Simulation summary

Q: What does rSCAN give for ordered Sc0.5In0.5N (P-4m2) (-0.5% biaxial strain in the (001) plane)?
A: The average electron effective mass is 0.28 m₀.

Q: What does PBEsol give for hcp Li (P63/mmc)?
A: The atomic volume is 20.2 Å3/atom.
Measurements on it find a volume of 21.34 Å³/atom (78 K, diffraction).

Q: What does PET-OMAD-S (machine-learned potential) give for CMoW (Pmn21)?
A: The ΔHf is -0.14 eV/atom.

Task: estimate the PBE+D3 result for zinc(II) oxide (F-43m) (+1.2% biaxial strain in the (001) plane).
Answer: ΔE vs. the undeformed cell 0.786 meV per atom and mean in-plane stress (negative in compression) 0.883 GPa

Task: estimate the HSE06@PBE result for alpha-gallium(III) nitride (-0.75% biaxial strain in the (0001) plane).
Answer: theoretical band-gap energy 3.25 eV
When unstrained GaN (wurtzite, P63mc) is measured, the band gap is 3.4 eV (optical).

Q: What does rev-vdW-DF2 give for boron monoarsenide (Fmm2)?
A: The atomic volume is 19.1 Å3/atom.
Measurements on BAs (F-43m) find a volume of 13.63 Å³/atom (diffraction).

Task: estimate the PBE result for C2CaCdO6 (R-3).
Answer: direction-averaged hole mass mh (harmonic mean) 2.163 m₀

Task: estimate the SevenNet-0 (machine-learned potential) result for AlCoNiTa (P4mm).
Answer: C44 69.94 GPa, VRH Poisson's ratio 0.369, polycrystalline longitudinal sound velocity 4.902 km/s, vt (polycrystal) 2.232 km/s and Debye temperature (elastic) 318.9 K